First-principles data

MgGa5 (space group P-62m); HSE06 hybrid DFT; average volume per atom 18.8 Å³ per atom
Li2TiSe3 (space group Imm2); r2SCAN meta-GGA; average volume per atom 24.6 Å³ per atom
rhombohedral As4Te3 (space group R-3m), under an applied pressure of 1.5 GPa; r2SCAN+D4; average volume per atom 25.0 Å³ per atom
monoclinic zirconium titanium telluride ZrTiTe4 (space group C2/m), ε_[100] = +2.4%, uniaxial; rVV10; average volume per atom 30.1 Å³ per atom
cubic perovskite barium zirconium oxide, ε_[001] = -1%, uniaxial; PET-MAD-S 1.6+D3(BJ) (machine-learned potential); average volume per atom 14.6 Å³ per atom; vs experiment: unstrained BaZrO3 (Pm-3m): volume = 14.73 Å³/atom (diffraction)
tetragonal magnesium scandium zirconium carbide MgScZr2C (space group P4/mmm); MS-B86bl; average volume per atom 19.6 Å³ per atom
Sn7S5SeTe (space group R3m); MACE-MPA-0 (machine-learned potential); average volume per atom 26.5 Å³ per atom
SrMgRh2N2 (space group P4/mmm); GGA-PBEsol; average volume per atom 15.8 Å³ per atom
orthorhombic tin silicide Sn5Si3 (space group Amm2); GGA-PBEsol; average volume per atom 28.7 Å³ per atom
LaAt3 (space group Cmcm); r2SCAN+D3(BJ); average volume per atom 42.7 Å³ per atom
Sn3Hg2PbS6 (space group P-31m); HISS+SOC (remark: doubtful: it relaxed to a cell whose proportions differ from the given one's by over 8%); average volume per atom 25.2 Å³ per atom
3R-molybdenum(IV) selenide, ε_[11-20] = -2%, uniaxial; DFT-LDA; average volume per atom 19.4 Å³ per atom
orthorhombic TaRuIrRh intermetallic (space group Pmmm); LAK; average volume per atom 15.1 Å³ per atom
hexagonal AuCu5 intermetallic (space group P-62m); GGA-PBEsol; average volume per atom 12.4 Å³ per atom
KSePS (space group Cc); PET-OMat-S (machine-learned potential); average volume per atom 31.7 Å³ per atom
cubic indium aluminum arsenide InAl3As4 (space group P-43m), ε_[001] = -0.8%, uniaxial; GFN1-xTB (tight binding); average volume per atom 22.6 Å³ per atom